Computed values

Crystal & Space group & System & Method & Remark & Result & observed \\
\hline
In5GaN6 & P3m1 & neutral nitrogen vacancy (site 1 of 6), relative to the pure elements, supercell of 36 atoms & PBE+D3 & doubtful: it includes the strain energy of another functional's geometry & formation energy 1.7 eV & - \\
gallium(III) nitride & - & sheet & r2SCAN meta-GGA & - & electron affinity (EA) 2.8 eV & - \\
In3GaBr3 & Pm-3m & - & AM05 & doubtful & electronic density of states near the Fermi level (within about 0.4 eV) 0.293 states/eV per atom & - \\
LaAuGe & P63mc & (11-20) surface, 6.7 Å film & MACE-MPA-0 (machine-learned potential) & - & surface energy γ 1.1 J/m^2 & - \\
InScO3 & P3m1 & (11-20) surface, 10.1 Å film & HSE06 hybrid DFT & - & electron affinity (EA) 2.2 eV & - \\
TiTaC2 & R-3m & (11-20) surface plane, d_slab = 4.6 Å & DFT (PBEsol) & - & nearest-neighbor distance averaged over all atoms 2.128 Å; height difference between the highest and lowest nuclei in the film 3.116 Å; smallest interatomic separation 2.074 Å & - \\
NaCl-type tin(II) sulfide & - & - & DFT (PBE) & - & cell volume per atom 25 Å³/atom & volume 24.39 Å³/atom (diffraction) \\
palladium & - & neutral hydrogen interstitial, relative to the pure elements, supercell of 27 atoms & r2SCAN meta-GGA & doubtful: it includes the strain energy of another functional's geometry & formation energy 0.0 eV & - \\
ordered In0.8Al0.2P0.8As0.2 & Cm & - & PET-OMat-S+D3(BJ) (machine-learned potential) & - & bulk modulus 66 GPa & - \\
ordered Ge0.25Si0.75 & P2/m & - & DFT (PBE) & - & cell volume per atom 21 Å³/atom & - \\
HfSn & R-3m & (11-20) surface plane, d_slab = 6.4 Å & DFT (PBEsol) & - & surface energy γ 1.4 J/m^2 & - \\
Ag4AuBi & C2 & - & DFT (PBE) & - & cell volume per atom 20 Å³/atom & - \\